{"compound": "AlGa2N3", "space_group": "P-3m1, No. 164", "method": "MACE-MPA-0 (machine-learned potential)", "elastic tensor component C44 [GPa]": 105.9, "ν_VRH": 0.255, "aggregate compressional wave velocity VP [km/s]": 7.870, "vt (polycrystal) [km/s]": 4.513, "Debye temperature (elastic) [K]": 710.6}
{"compound": "CdSn3S4", "space_group": "R-3m, No. 166", "method": "PET-MAD-S 1.6 (machine-learned potential)", "elastic tensor component C44 [GPa]": 31.33, "ν_VRH": 0.331, "aggregate compressional wave velocity VP [km/s]": 4.163, "vt (polycrystal) [km/s]": 2.094, "Debye temperature (elastic) [K]": 244.0}
{"compound": "ZrNbCSi", "space_group": "R3m", "method": "PET-OMAD-S (machine-learned potential)", "elastic tensor component C44 [GPa]": 47.62, "ν_VRH": 0.340, "aggregate compressional wave velocity VP [km/s]": 6.154, "vt (polycrystal) [km/s]": 3.030, "Debye temperature (elastic) [K]": 412.9}
{"compound": "Sr2InSbO6", "space_group": "P4/mmm, No. 123", "system": "same cell size and shape as Ba2InSbO6", "method": "MACE-MPA-0+D3(BJ) (machine-learned potential)", "elastic tensor component C44 [GPa]": 24.03, "ν_VRH": 0.289}
{"compound": "InGaNAs", "space_group": "R3m", "method": "PET-MAD-S 1.6 (machine-learned potential)", "elastic tensor component C44 [GPa]": 34.63}
{"compound": "In4TeSe2S", "space_group": "R3m, No. 160", "method": "MACE-MPA-0+D3(BJ) (machine-learned potential)", "elastic tensor component C44 [GPa]": 7.20, "ν_VRH": 0.280}
{"compound": "Nb", "space_group": "Im-3m", "method": "DFT (PBEsol)", "elastic tensor component C44 [GPa]": 18.26, "ν_VRH": 0.422, "aggregate compressional wave velocity VP [km/s]": 5.044, "vt (polycrystal) [km/s]": 1.854, "Debye temperature (elastic) [K]": 241.8, "lab value": "C44 = 28.7 GPa (single crystal, 300 K), Poisson's ratio = 0.397 (bcc), longitudinal speed of sound = 5.07 km/s, transverse speed of sound = 2.1 km/s (polycrystal, 293 K), Debye temperature = 275 K (compiled low-temperature limit)"}
{"compound": "TiRu2Al", "space_group": "Fm-3m", "system": "on the lattice of TiNi2Al", "method": "RPBE", "elastic tensor component C44 [GPa]": 125.5, "ν_VRH": 0.317, "aggregate compressional wave velocity VP [km/s]": 7.186, "vt (polycrystal) [km/s]": 3.717, "Debye temperature (elastic) [K]": 524.5}
{"compound": "Fe2Co3Cu3", "space_group": "P-4m2, No. 115", "method": "SevenNet-0 (machine-learned potential)", "elastic tensor component C44 [GPa]": 63.37}
{"compound": "Ba3CaBr8", "space_group": "Pm-3m", "method": "DFT (PBE)", "elastic tensor component C44 [GPa]": 2.90, "ν_VRH": 0.383, "aggregate compressional wave velocity VP [km/s]": 2.914, "vt (polycrystal) [km/s]": 1.270, "Debye temperature (elastic) [K]": 128.2}
{"compound": "HgPbTe2", "space_group": "P4/mmm, No. 123", "method": "PET-MAD-S 1.6 (machine-learned potential)", "elastic tensor component C44 [GPa]": 11.76, "ν_VRH": 0.308, "aggregate compressional wave velocity VP [km/s]": 2.771, "vt (polycrystal) [km/s]": 1.459, "Debye temperature (elastic) [K]": 153.0}
{"compound": "Li2PbSb2O7", "space_group": "I4/mmm, No. 139", "method": "MACE-MPA-0 (machine-learned potential)", "elastic tensor component C44 [GPa]": 75.91}
{"compound": "In2AuAlSb4", "space_group": "P-4m2, No. 115", "method": "MACE-MPA-0 (machine-learned potential)", "elastic tensor component C44 [GPa]": 18.12, "ν_VRH": 0.361, "aggregate compressional wave velocity VP [km/s]": 3.256, "vt (polycrystal) [km/s]": 1.519, "Debye temperature (elastic) [K]": 159.0}
{"compound": "Al2NAs", "space_group": "P3m1, No. 156", "system": "same cell size and shape as Al2NP", "method": "PET-OMAD-S (machine-learned potential)", "elastic tensor component C44 [GPa]": 28.22, "ν_VRH": 0.400, "aggregate compressional wave velocity VP [km/s]": 6.494, "vt (polycrystal) [km/s]": 2.653, "Debye temperature (elastic) [K]": 362.8}
{"compound": "HfTi2N3", "space_group": "P-3m1, No. 164", "method": "PET-MAD-S 1.6 (machine-learned potential)", "elastic tensor component C44 [GPa]": 183.8, "ν_VRH": 0.239, "aggregate compressional wave velocity VP [km/s]": 7.140, "vt (polycrystal) [km/s]": 4.180, "Debye temperature (elastic) [K]": 634.6}
{"compound": "Pb2GaVO6", "space_group": "P4/mmm, No. 123", "method": "PET-OMat-S (machine-learned potential)", "elastic tensor component C44 [GPa]": 83.63, "ν_VRH": 0.286, "aggregate compressional wave velocity VP [km/s]": 5.437, "vt (polycrystal) [km/s]": 2.978, "Debye temperature (elastic) [K]": 429.6}